First-principles data

Compound, Symmetry, Case, Method, Remark, Result, measured
NiAl₃, "R3̄m, #166", -, r²SCAN+rVV10, -, electronic DOS in a window of about ±0.2 eV centered on the Fermi energy 0.291 states/eV per atom; average Fermi velocity 6.920 10⁵ m/s, -
BiSbSTe₂, "R3m, #160", -, r²SCAN+rVV10, -, average volume per atom 30.9 Å³ per atom, -
Bi2Sb2Se3S3, Pm, -, PET-MAD-S 1.6+D3(BJ) (machine-learned potential), -, formation enthalpy -0.38 eV per atom, -
Si₂CGe, "P3m1, #156", "(112̄0) face, thickness t = 5.2 Å", PET-MAD-S 1.6 (machine-learned potential), -, γ_surf 0.84 J/m^2, -
Ti₃Nb₂C₂N₃, "Imm2, #44", -, PET-OMat-S (machine-learned potential), -, formation enthalpy -1.17 eV per atom, -
GeBiSbSe₄, "R3m, #160", "freestanding sheet, 1-layer-thick film", rSCAN, -, computed Eg (direct) 0.545 eV, -
ordered Sn₀.₅Ge₀.₅Se₂, -, freestanding sheet, DFT-PBE, -, valence band maximum below the vacuum level 5.81 eV, -
SnPbSeTe, P4/nmm, "(100) surface, 6.6 Å film", DFT-PBE, doubtful: it includes the strain energy of another functional's geometry, γ_surf 0.34 J/m^2, -
WSSe, "P6̄m2, #187", -, DFT-PBEsol, -, computed largest eigenvalue gap in the neighborhood of the Fermi level 0.803 eV; computed ε(lowest unoccupied) − ε(highest occupied) 0.803 eV, "WSSe (P3m1): optical gap 1.89 eV (film, 1 layer, 4 K, reflectance contrast and photoluminescence)"
Sc₃C₂F, "P3̄m1, #164", "(112̄0) face, thickness t = 9.9 Å", DFT-HSE06, -, valence band maximum below the vacuum level 3.59 eV, -
NbSSe, "R3m, #160", "freestanding sheet, 1-layer-thick film", rev-vdW-DF2, -, energy of cleavage 0.44 J/m^2, -
InAlO₃, "Imma, #74", "nitrogen replacing oxygen (3-fold site), doped with 16.7% nitrogen", DFT (LDA), -, total spin moment per cell 1 Bohr magnetons; largest local magnetic moment (spin contribution) 0.871 Bohr magnetons, -
SnGe2Si7, Cm, "neutral Si vacancy (site 7 of 7), 30-atom cell", DFT-PBEsol, doubtful, total spin moment per cell 0.220 Bohr magnetons; largest local magnetic moment (spin contribution) 0.012 Bohr magnetons, -
ZrS₂, "P2₁/c, #14", -, DFT-PBEsol, -, closest atom–atom distance 2.475 angstrom, -
TiVCu₃In₃, "P4mm, #99", -, SCAN, -, electronic DOS in a window of about ±0.4 eV centered on the Fermi energy 0.670 states/eV per atom, -
GeS2, P42/nmc, "sheet, 3 layers", HSE06@PBE, -, computed electronic band gap 2.27 eV, "bulk GeS2 (amorphous): optical gap 3.07 eV (298 K, Tauc gap)"
B1 HfN, -, "neutral native nitrogen interstitial, Hf-rich environment, 32 atoms per supercell", PET-OMat-S (machine-learned potential), -, defect formation energy 6.45 eV, -
ilmenite NaBiO3, R-3, "Li substituting for Na, 1 in 6", DFT-PBE, -, lattice constant a 5.654 angstrom; unit cell dimension c 16.06 angstrom; mean dopant-site bond length (CN = 6) 2.411 angstrom; relative change in mean atomic volume -2.008 %, -
Sn₂GeSSe₅, "Cm, #8", -, PET-OMat-S+D3(BJ) (machine-learned potential), -, average volume per atom 24.1 Å³ per atom, -
ZnInGaTe₄, "I4̄, #82", -, DFT-PBEsol, -, lattice constant a 5.970 angstrom; unit cell dimension c 12.14 angstrom, -
fcc Ru, -, "(001) face, thickness t = 3.8 Å", DFT (LDA), doubtful: it includes the strain energy of another functional's geometry, γ_surf 3.43 J/m^2, -
Ga₂BiSe₄, "P4/nnc, #126", "zinc replacing gallium (site 1 of 2), 1 of 8 replaced", DFT-r2SCAN, -, lattice constant a 7.810 angstrom; unit cell dimension c 12.69 angstrom; mean dopant-site bond length (CN = 4) 2.473 angstrom; relative change in mean atomic volume -1.241 %, -
ordered Hf₀.₅Ti₀.₅Si₂, "Amm2, #38", "(010) face, thickness t = 5.4 Å", DFT-PBEsol, -, γ_surf 2.27 J/m^2, -
V₂HfSi, "Fm3̄m, #225", "neutral hafnium antisite on the vanadium site, 32-atom supercell", DFT-PBEsol, "doubtful: the average over energy may be far from the value at the Fermi level itself, and can even change the other way", electronic DOS in a window of about ±0.4 eV centered on the Fermi energy 1.139 states/eV per atom, -
InB2N3, P63/mcm, "Be substituting for B, 1 in 12", DFT (LDA), -, lattice constant a 4.878 angstrom; unit cell dimension c 6.860 angstrom; mean dopant-site bond length (CN = 3) 1.604 angstrom; relative change in mean atomic volume -0.371 %, -
ordered MgPbS₀.₅Se₁.₅, "P1, #1", -, HSE06@PBE, -, computed largest eigenvalue gap in the neighborhood of the Fermi level 1.313 eV; computed ε(lowest unoccupied) − ε(highest occupied) 1.313 eV, -
Si3C2Sn, Cmc21, -, DFT-r2SCAN, -, formation enthalpy 0.35 eV per atom, -
Mg₂GeO₄, "Imma, #74", "neutral magnesium vacancy (site 1 of 3), 28-atom supercell", DFT-PBEsol, -, average nearest-neighbor outward relaxation at the defect site 0.086 angstrom; largest displacement of a host atom 0.184 angstrom, -
Cu₂Ag₂SO, "Cmm2, #35", -, MACE-MPA-0 (machine-learned potential), doubtful: the cell and its end members may not have kept one structure, mixing energy relative to Ag₄SO and Cu₄SO in the P4̄3m structure -13.60 meV atom⁻¹, -
MgSiO₃, "C2/m, #12", -, DFT-PBE, -, lowest optical-branch frequency at the BZ center (negative for an imaginary mode) 145.4 1/cm; average high-frequency dielectric constant 2.925; zero-frequency electronic refractive index (directional average) 1.710, "MgSiO3 (Pbca): electronic permittivity 2.76 (along a, 60 K, polarised infrared reflectance); MgSiO3 (clinoenstatite): refractive index 1.654 (at 589 nm, single value for biaxial crystal)"
Hg₃Zn₃Se₅Te, "P3m1, #156", -, DFT-PBEsol, -, lattice constant a 4.185 angstrom; unit cell dimension c 20.94 angstrom, -
Ta2MoO8, -, sheet, r²SCAN+D3(BJ), doubtful, directionally averaged hole effective mass (harmonic mean) 4.870 mₑ, -